Computed values

Q: What does BEEF-vdW give for Ni<sub>3</sub>Co<sub>5</sub>Fe<sub>2</sub> in P3m1?
A: The D(E) averaged from about 0.2 eV below to about 0.2 eV above E<sub>F</sub> is 0.999 states/eV per atom, the spin polarization around the Fermi energy is -69.09 % and the max. atomic spin moment m<sub>s</sub> is 2.466 μ_B.

Q: What does DFT-r2SCAN give for RuMg<sub>2</sub>H<sub>6</sub> in Fm-3m?
A: The V/N is 8 Å3/atom.

Task: estimate the MACE-MPA-0 (machine-learned potential) result for Pd<sub>3</sub>LuB in Pm-3m.
Answer: V/N 16 Å3/atom
Experimentally, it has a volume of 13.68 Å³/atom (diffraction).

Task: estimate the DFT-r2SCAN result for CuSbTe in Pmn21.
Answer: D(E) averaged from about 0.2 eV below to about 0.2 eV above E<sub>F</sub> 0.363 states/eV per atom

Q: What does DFT-PBEsol give for La4Sc3InO12 in P-1?
A: The ΔE<sub>f</sub> is -3.4 eV/atom.

Q: What does DFT-r2SCAN give for HfNbV2N4 in P4/mmm?
A: The magnetization M is 0.5 μB per atom.

Q: What does OFR2 give for Al2Ge2O7 in P43212 (remark: doubtful)?
A: The directionally averaged hole effective mass (harmonic mean) is 1.846 m_e.

Q: What does DFT-PBEsol give for Zn<sub>3</sub>CuBa in Pm-3m?
A: The Poisson's ratio from the Hill-averaged bulk and shear moduli is 0.276, the v<sub>L</sub> (polycrystal) is 3.829 km/s, the transverse sound velocity v<sub>t</sub> of the polycrystalline aggregate is 2.132 km/s and the Debye temperature from elastic constants is 255.1 K.

Task: estimate the DFT (LDA) result for Ti2Co3Al in P4/mmm (-2.25% biaxial strain in the (001) plane) (remark: doubtful).
Answer: V/N 12 Å3/atom

Q: What does DFT-PBEsol give for Pt<sub>2</sub>TiZrSi<sub>2</sub> in P-4m2?
A: The calculated band-gap energy is 1.0 eV.

Task: estimate the PET-OMAD-S (machine-learned potential) result for Al<sub>3</sub>Ga<sub>5</sub>P<sub>8</sub> in R3m (remark: without LO-TO splitting).
Answer: highest Γ-point phonon frequency 453 cm⁻¹

Task: estimate the DFT-r2SCAN result for CdCs<sub>2</sub>Si in Cmcm.
Answer: directionally averaged hole effective mass (harmonic mean) 0.501 m_e

Q: What does PBEsol+DMFT give for CuBr<sub>2</sub> in Pa-3?
A: The maximum long-time d-shell magnetic moment in the paramagnetic phase is 0.017 μ_B, the max. d-shell μ<sub>inst</sub> is 0.254 μ_B and the quasiparticle mass enhancement is 1.001.

Q: What does PBEsol+SOC give for C4H12Br4FeAs in F-43m?
A: The magnetization M is 0.2 μB per atom.

Q: What does DFT-HSE06 give for CuV<sub>6</sub>TeSe in P-6?
A: The D(E) averaged from about 0.2 eV below to about 0.2 eV above E<sub>F</sub> is 0.598 states/eV per atom.

Q: What does evGW0@r²SCAN give for ZnAuAgSiTe<sub>4</sub> in I-4?
A: The calculated band-gap energy is 0.6 eV.